According to vdW-DF, monoclinic Ta$_{2}$ZrCN$_{2}$ in Cm (on the lattice of Ta2NbCN2) has a density of electronic states g(E) within roughly 0.4 eV on either side of the Fermi level of 0.412 states/eV per atom. According to MACE-MPA-0+D3(BJ) (machine-learned potential), orthorhombic KLaHf$_{2}$O$_{6}$ in Pmm2 has a volume per atom of 13.9 A^3/atom. At the Stillinger-Weber (force field) level, 15R-ZnS in R3m shows a volume per atom of 19.7 A^3/atom. In experiments on ZnS (R3m), the volume is 19.85 Å³/atom (15-layer polytype, diffraction). At the rev-vdW-DF2 level, monoclinic ordered W$_{0.25}$Mo$_{0.75}$S$_{0.75}$Te$_{1.25}$ in Pm (at 1 GPa) shows a volume per atom of 22.4 A^3/atom.